Compound, Space group, Case, Functional, Remark, Result, experiment
Y2HfO3, I4/mmm, -, r2SCAN meta-GGA, -, "N(E) within ~0.2 eV of E_F 0.327 states/eV per atom; ħω_p (directional average) 5.483 eV; Drude plasma frequency for light polarized in the basal plane 6.509 eV; intraband plasma energy for polarisation parallel to the c axis 2.335 eV; product of resistivity and electron mean free path, averaged over directions 12.53 10⁻¹⁶ Ω m²; in-plane ρλ product 9.246 10⁻¹⁶ Ω m²", -
ThOHBr, "R-3m, rhombohedral", -, SevenNet-0+D3(BJ) (machine-learned potential), -, heat of formation -2.37 eV per atom, -
TaMo5, "Cmmm, orthorhombic", -1% biaxial strain in the (001) plane, r2SCAN+SOC, -, N(E) within ~0.2 eV of E_F 0.464 states/eV per atom; total energy per atom referenced to zero strain 4.484 meV per atom; mean in-plane stress (negative in compression) -4.667 GPa, -
PdCu2Ag, "P4/mmm, tetragonal", on the lattice of PdCu2In, r2SCAN meta-GGA, -, nearest-neighbor distance averaged over all atoms 2.734 Å; mean distance between the silver site and the 12 closest atoms 2.744 Å, -
K2CaI2Br2, "Cm, monoclinic", -, r2SCAN meta-GGA, -, heat of formation -2.05 eV per atom, -
Na2AcYS4, P2/m, at 6 GPa, DFT (PBEsol), -, theoretical E_g (direct) 2.022 eV, -
Ru2Co3Ag, "P4/mmm, tetragonal", -, MACE-MPA-0 (machine-learned potential), -, lowest ω_opt(Γ) (< 0 if imaginary) 78.14 cm⁻¹, -
PbSnSSe, "R3m, rhombohedral", -, SevenNet-0 (machine-learned potential), without LO-TO splitting, highest phonon wavenumber at q = 0 (without LO–TO splitting) 177 cm⁻¹, -
LaCa4Mg, "P4/mmm, tetragonal", on the lattice of SrCa4Mg, HSE06 hybrid DFT, -, N(E) within ~0.2 eV of E_F 1.140 states/eV per atom, -
AgCu3Pt2, P3m1, -, DFT (PBEsol), -, bulk modulus K 196 GPa, -
Ti2MoAl, "Ama2, orthorhombic", -, DFT (PBEsol), -, bulk modulus K 151 GPa, -
Mg2Cd4ZnS7, "R3m, rhombohedral", -, vdW-DF-C09, doubtful: it includes the strain energy of another functional's geometry, heat of formation -0.96 eV per atom, -
CoRh3Si8, "Pm-3m, cubic", -, r2SCAN meta-GGA, -, heat of formation -0.48 eV per atom, -
orthorhombic osmium diboride, -, at 6 GPa, DFT (PBEsol), -, cell volume per atom 8.9 Å^3/atom, OsB2 (Pmmn) at ambient pressure: volume = 9.14 Å³/atom (diffraction)
NaSr2AcTe2Se2, "P2/m, monoclinic", +3% uniaxial strain along [010], DD-r2SCANH, -, theoretical E_g (direct) 2.640 eV, -
InPdF3, "Pm-3m, cubic", -, DFT (PBEsol), -, cell volume per atom 15.3 Å^3/atom, -
ZrVRu2, "P4/mmm, tetragonal", -, PET-OMat-S (machine-learned potential), without LO-TO splitting, highest phonon wavenumber at q = 0 (without LO–TO splitting) 277 cm⁻¹, -
MnTe2 (manganese ditelluride), "P-3m1, trigonal", -, DFT-LDA, -, c11 84.71 GPa; c12 24.39 GPa; c13 32.44 GPa; c33 56.86 GPa; c44 17.83 GPa; Poisson's ratio (Hill) 0.307, -
Cd2OTe, "I-42d, tetragonal", -1.5% biaxial strain in the (001) plane, optB88-vdW, -, N(E) within ~0.2 eV of E_F 0.125 states/eV per atom, -
ZrFe5O3, P31m, on the lattice of ZrTi5O3, r2SCAN meta-GGA, -, total magnetic moment per atom 1.74 Bohr magnetons per atom, -
SrCuGa, "P6_3/mmc, hexagonal", -, BEEF-vdW, -, cell volume per atom 24.8 Å^3/atom, -
hexagonal molybdenum disilicide, -, +2.4% biaxial strain in the (10-10) plane, r2SCAN meta-GGA, -, theoretical E_gap 0.19 eV, -
Hf2AlN, R-3m, -, HSE06 hybrid DFT, -, N(E) within ~0.2 eV of E_F 0.292 states/eV per atom; mean carrier speed at the Fermi energy 6.283 10⁵ m/s; Voigt–Reuss–Hill shear modulus 99.03 GPa; polycrystalline Young's modulus (Hill) 246.3 GPa; c11 317.0 GPa; c12 65.94 GPa, -
Zn3Ru, "P6_3/mmc, hexagonal", -, MACE-MPA-0 (machine-learned potential), -, cell volume per atom 13.8 Å^3/atom, "Zn3Ru (I4/mmm): volume = 13.80 Å³/atom (293 K, diffraction)"
Ta3PtN, Pmmm, -, MACE-MPA-0 (machine-learned potential), -, bulk modulus K 240 GPa, -
rock-salt InP, Fm-3m, "-2.25% uniaxial strain along [111], other dimensions held", r2SCAN meta-GGA, -, N(E) within ~0.2 eV of E_F 0.485 states/eV per atom; mean carrier speed at the Fermi energy 7.091 10⁵ m/s; total energy per atom referenced to zero strain 4.675 meV per atom; applied uniaxial stress (σ > 0 for tension) -3.213 GPa, -
1T-niobium diselenide, "P-3m1, trigonal", +5.4% shear strain between [11-20] and [0001], vdW-DF-C09, without LO-TO splitting, highest phonon wavenumber at q = 0 (without LO–TO splitting) 304 cm⁻¹, -
AgCuZnSiSe4, "I-4, tetragonal", -, r2SCAN+D3(BJ)-ATM, -, cell volume per atom 22.3 Å^3/atom, -
Li2SnPbSe3, "Cm, monoclinic", -, B3PW91, -, theoretical E_gap 1.32 eV, -
PuCl3 (plutonium trichloride), "P6_3/m, hexagonal", -, HSE06 hybrid DFT, doubtful, N(E) within ~0.2 eV of E_F 0.732 states/eV per atom; spin polarization near the Fermi level 100 %, -
Bi4S4Br2ICl, "Fmm2, orthorhombic", -, HSE06+D3, doubtful: the cell and its end members may not have kept one structure, ΔE_mix vs. Pmm2 Bi2S2BrI and Pmm2 Bi2S2BrCl 3.782 meV per atom, -
NaAsS2, Cc, -, r2SCAN+D3(BJ), doubtful, directional harmonic mean hole mass ⟨1/m_h*⟩⁻¹ 1.074 m0, -